rSCAN predicts that CaPb$_{2}$ (P6$_{3}$/mmc, hexagonal) has a DOS near E$_{F}$ (about ±0.4 eV) of 0.390 states/eV per atom.

HSE06@PBE predicts that ZrSSe (P2$_{1}$/m, monoclinic) has a theoretical band gap of 1.17 eV. Experimentally, ZrSSe (alloy, P-3m1) has a band gap of 1.32 eV (optical absorption).

PBE+U predicts that Mn$_{6}$ZrO$_{8}$ (R$\bar{3}$m, rhombohedral) has a magnetic moment per atom of 0.00 Bohr magnetons per atom.

optB88-vdW gives BeZnO$_{2}$ (Pmn2$_{1}$, orthorhombic) a mean atomic volume of 9.4 Å^3/atom.

DFT-PBE gives Ga$_{2}$AlAsSb$_{2}$ (P3m1, trigonal) (remark: doubtful: the gap is so narrow that the bands may be inverted) a harmonic mean of the directional hole effective masses of 0.083 mₑ.

SevenNet-0 (machine-learned potential) gives Mg$_{6}$S$_{2}$SeTe$_{3}$ (Cm, monoclinic) (remark: without LO-TO splitting) a top zone-centre optical mode of 323 cm⁻¹.

DFT-PBE gives YFe$_{4}$As$_{2}$ (P4$_{2}$/mnm, tetragonal) a magnetic moment per atom of 1.03 Bohr magnetons per atom.

GW (G0W0@PBEsol) gives ordered SnS$_{1.5}$Se$_{0.5}$ (Pm, monoclinic) ((100)-plane biaxial strain: +3%) a theoretical band gap of 1.14 eV.